## FeAlF5 (space group Immm)
HSE06 results
narrowing of the HSE06 gap on aligning the spins: 0.02 eV
HSE06 gap with parallel spins: 4.59 eV

## monoclinic LiCu2O2 (space group C2/m, No. 12)
r2SCAN results
theoretical least direct gap: 1.03 eV

## tetragonal Zn2VO(PO4)2 (space group I4cm, No. 108)
r²SCAN+U results
largest altermagnetic splitting: 0.00 eV
mean altermagnetic splitting: 0.001 eV
lead of the best altermagnetic order over the best other: 0.0 meV per magnetic atom

## Rb3VO4 (space group P21)
HSE06 results
theoretical band gap: 5.62 eV

## tetragonal K2Ba2OTe2 (space group I4/mmm, No. 139)
HSE06 results
magnetic moment: 0.00 μB/atom

## tetragonal Li2AgFeO4 (space group I-4m2, No. 119)
r²SCAN+U results
shear modulus: 75 GPa
Young's modulus: 187 GPa

## hexagonal La2Al2I (space group P63/mmc, No. 194)
PBE results
density: 5.13 g/cm³
energy above competing phases: 9 meV/atom
cohesive energy: 4.12 eV/atom
states at Fermi level: 0.49 per eV per atom

## cubic Pd3Pb2S2 (space group I213, No. 199)
r2SCAN results
magnetic moment: 0.00 μB/atom

## tetragonal Cs2KLaF6 (space group I4/m, No. 87)
HSE06 results
theoretical least direct gap: 8.34 eV

## cubic NbIrSi (space group F-43m, No. 216)
r2SCAN results
volume: 17.3 Å³/atom
measured: NbIrSi (Pnma): volume = 14.76 Å³/atom (diffraction)

## Ni2CoSe3 (space group P63/mmc)
r2SCAN results
formation energy: -0.29 eV/atom

## tetragonal Zr3O4S2 (space group I4/mmm, No. 139)
PBE results
shear modulus: 95.8 GPa
Young's modulus: 245 GPa